1. Li₃Ga in Fm3̄m: DFT (PBEsol) lowest optical phonon at the zone centre (negative if imaginary) 207.6 cm⁻¹
2. Sb₄O₂S₂TeSe in Cm, -2% uniaxial strain along [010]: PET-OMat-S+D3(BJ) (machine-learned potential) (remark: without LO-TO splitting) highest zone-center phonon frequency 592 cm⁻¹
3. InGaS₂Se in Cm, +2.25% biaxial strain in the (001) plane: MACE-MPA-0 (machine-learned potential) energy relative to the unstrained cell 4.379 meV/atom, mean in-plane stress, positive in tension 1.155 GPa
4. PdB3 in P-6m2: HSE06 hybrid DFT volume 9 Å³ per atom
5. HfMo in Fd3̄m: PET-OMAD-S (machine-learned potential) lowest optical phonon at the zone centre (negative if imaginary) 127.0 cm⁻¹
6. Li2SnO3 in Cmmm, +1.2% uniaxial strain along [100]: rigid-ion Morse (force field) volume 10 Å³ per atom
7. Cu8Se3O in F-43m: r²SCAN+D4 (remark: doubtful: the cell and its end members may not have kept one structure) energy of mixing from Cu2O and Cu2Se in the Pn-3m structure 91.51 meV/atom
8. LaScO₃ (lanthanum scandate) in R3c: HSE06 hybrid DFT calculated smallest direct gap 5.893 eV [measured: LaScO3 (Pnma): band gap = 6.0 eV (onset of optical conductivity)]
9. Hg₄SSeTe₂ in I4̄2m, -1.2% uniaxial strain along [110]: HSE06 hybrid DFT calculated band gap 0.0 eV
10. AcSBr in P4/nmm: r2SCAN meta-GGA (remark: without LO-TO splitting) highest zone-center phonon frequency 250 cm⁻¹
11. ScSb₃STe₅ in Pm: HSE06+D3(BJ) formation energy -0.5 eV per atom
12. Ba₄Ag in Pm3̄m: SevenNet-0 (machine-learned potential) shear modulus (Hill average) 8.61 GPa, Young's modulus (Hill average) 20.06 GPa, elastic constant C11 26.44 GPa, elastic constant C12 1.73 GPa, elastic constant C44 6.74 GPa, Poisson's ratio (Hill average) 0.164